Computed values

r2SCAN gives NaGeAs (R3m) (remark: doubtful: two programs disagree under PBEsol) a c-axis lattice thermal conductivity at room temperature of 1.974 W m-1 K-1.
HSE06 predicts that NaCa2PO (P4/mmm) has a mass density of 2.642 g cm⁻³, a mean distance to the closest neighbouring atom of 2.443 Å, an a-axis length of 4.639 Å, a lattice constant c of 4.384 Å and an average of the 12 shortest interatomic distances from the P site of 3.221 Å.
HSE06 predicts that Sr$_4$CoAu (P4/mmm) has a DOS within ~0.4 eV of E$_F$ of 0.792 states/eV per atom and a largest local magnetic moment (spin contribution) of 2.063 Bohr magnetons.
r2SCAN gives LaZrZnCd (I4/mmm) a DOS within ~0.2 eV of E$_F$ of 0.856 states/eV per atom.
vdW-DF3-opt2 gives TlHF$_2$ (R$\bar{3}$m) (-0.5% uniaxial strain parallel to [0001]) a computed bandgap energy of 3.49 eV.
r2SCAN predicts that ordered Mg$_{0.5}$Cd$_{0.25}$Zn$_{0.25}$O (Cm) (-0.5% (001) biaxial strain) has an energy difference ΔE with respect to the unstrained lattice of 0.317 meV/atom and an average in-plane stress (tensile positive) of -0.793 GPa.
PBEsol gives ZrTi3Si4 (Pm) a room-temperature resistivity of 21.1 μΩ cm.
MVS predicts that GaAl$_2$P$_2$Sb (Imm2) has a computed direct gap E$_g$,dir of 1.488 eV.
HSE06 predicts that Ga3In2N4Sb (Cm) has a cell volume per atom of 15.5 Å^3/atom.
r2SCAN gives KAgSiF$_6$ (P312) an electron effective mass m* of 0.70 m_0.
r2SCAN+D3(BJ)-ATM gives SrSnF$_6$ (P312) (sheared by +1.8% between the [11$\bar{2}$0] and [1$\bar{1}$00] axes) an energy difference ΔE with respect to the unstrained lattice of 0.095 meV/atom and a tangential stress of 0.101 GPa.
r2SCAN gives TaIr2B4 (Immm) (on the lattice of TaCo2B4) a computed bandgap energy of 0.00 eV.
r2SCAN+SOC predicts that Pb$_6$Se$_3$S$_2$ (C2/m) has a computed bandgap energy of 0.00 eV.
PBEsol gives KRb₂InF₄ (#6) a mass density of 3.929 g cm⁻³, a mean distance to the closest neighbouring atom of 2.517 Å, an a-axis length of 5.640 Å, a b-axis length of 5.311 Å, a lattice constant c of 5.658 Å and a β angle of the conventional unit cell of 91.81 deg.
rSCAN gives CsO4Br (F-43m) a computed direct gap E$_g$,dir of 4.253 eV.
PBEsol predicts that NbV2SiC4 (P3m1) has a DOS within ~0.2 eV of E$_F$ of 0.610 states/eV per atom.
AM05 gives V$_2$Co$_3$Al (P4/mmm) (remark: doubtful: it includes the strain energy of another functional's geometry) an enthalpy of formation of -0.24 eV atom⁻¹.
OFR2 predicts that Ta$_3$Mn$_2$ (R$\bar{3}$m) has a computed bandgap energy of 0.00 eV.
PBEsol gives CsRbTeF$_6$ (P3) (+1% (0001) biaxial strain) (remark: without LO-TO splitting) a highest-frequency Γ mode without LO–TO splitting of 504 cm⁻¹.
PET-MAD-S 1.6 (machine-learned potential) predicts that Mg$_4$TeO$_3$ (P6$_3$mc) (remark: doubtful: the cell and its end members may not have kept one structure) has a ΔE$_{mix}$ vs. P63mc MgTe and P63mc MgO of 250.2 meV/atom.
r2SCAN gives w-BN (P6$_3$mc) (+2.4% uniaxial strain parallel to [1$\bar{1}$00]) a cell volume per atom of 6.0 Å^3/atom. When unstrained BN (F-43m) is measured, the volume is 5.91 Å³/atom (diffraction).
PET-OMat-S (machine-learned potential) gives ordered In$_{0.6}$Al$_{0.4}$P$_{0.6}$As$_{0.4}$ (R3m) (1.5 GPa) (remark: without LO-TO splitting) a highest-frequency Γ mode without LO–TO splitting of 433 cm⁻¹.
PET-MAD-S 1.6+D3(BJ) (machine-learned potential) gives Fr$_2$Li$_3$I$_4$Br (C2/m) an enthalpy of formation of -1.77 eV atom⁻¹.
MS-B86bl gives PrRuSi (P4/nmm) a DOS within ~0.2 eV of E$_F$ of 0.748 states/eV per atom.